Computed values

1. Hf3ZrTiN5 (Imm2), -1.5% biaxial strain in the (001) plane: DFT-r2SCAN electronic DOS in a window of about ±0.2 eV centered on the Fermi energy 0.314 states/eV per atom, strain-induced change in total energy 9.243 meV per atom, mean in-plane stress σ∥ (positive = tensile) -8.852 GPa
2. Ge4TiV (#22), (001) biaxial strain, ε = -1.6%: DFT-PBEsol electronic DOS in a window of about ±0.2 eV centered on the Fermi energy 0.389 states/eV per atom, mean in-plane stress σ∥ (positive = tensile) -4.396 GPa
3. CSi2Sn3 (#119): DFT (LDA) electronic DOS in a window of about ±0.2 eV centered on the Fermi energy 0.095 states/eV per atom, isotropic shear modulus μ (Hill approximation) 41.98 GPa, Young's modulus E in the Hill approximation 107.0 GPa, elastic constant C11 137.0 GPa, elastic constant C12 43.26 GPa, elastic constant C13 57.52 GPa
4. Co3Ni2Pt3 (#25): DFT (LDA) electronic DOS in a window of about ±0.2 eV centered on the Fermi energy 1.237 states/eV per atom, spin polarisation of the electronic states near the Fermi level -54.75 %, largest atomic spin magnetic moment 1.707 μB
5. Cu2BiSb (P-6m2), -2% biaxial strain in the (0001) plane: DFT-PBE electronic DOS in a window of about ±0.2 eV centered on the Fermi energy 0.415 states/eV per atom, average Fermi velocity 8.101 10⁵ m/s, strain-induced change in total energy 7.613 meV per atom
6. CuSi4Ti2Zn (#115): DFT-PBEsol electronic DOS in a window of about ±0.2 eV centered on the Fermi energy 0.202 states/eV per atom
7. Mn2S4Sn (#65), (001) biaxial strain, ε = -1.2%: DFT-PBEsol (remark: doubtful) electronic DOS in a window of about ±0.2 eV centered on the Fermi energy 0.118 states/eV per atom
8. MoO6W (#123), pressurized to 10 GPa: DFT (LDA) (remark: doubtful) electronic DOS in a window of about ±0.2 eV centered on the Fermi energy 0.081 states/eV per atom
9. Ag3BO3 (R32), +1.2% uniaxial strain along [0001]: DFT-r2SCAN (remark: doubtful: the average over energy may be far from the value at the Fermi level itself, and can even change the other way) electronic DOS in a window of about ±0.2 eV centered on the Fermi energy 0.211 states/eV per atom
10. Cu2Te2Tl (#139): DFT-PBEsol electronic DOS in a window of about ±0.2 eV centered on the Fermi energy 0.329 states/eV per atom
11. FeV (#221): DFT (LDA) electronic DOS in a window of about ±0.2 eV centered on the Fermi energy 1.456 states/eV per atom, average Fermi velocity 2.626 10⁵ m/s, spin polarisation of the electronic states near the Fermi level 57.57 %, isotropic shear modulus μ (Hill approximation) 53.64 GPa, Young's modulus E in the Hill approximation 150.7 GPa, elastic constant C12 242.7 GPa [expt.: shear modulus = 65.6 GPa (ultrasonic pulse-echo)]
12. Al6VZr (#123): DFT-PBEsol electronic DOS in a window of about ±0.2 eV centered on the Fermi energy 0.633 states/eV per atom, spin polarisation of the electronic states near the Fermi level 31.55 %, largest atomic spin magnetic moment 1.301 μB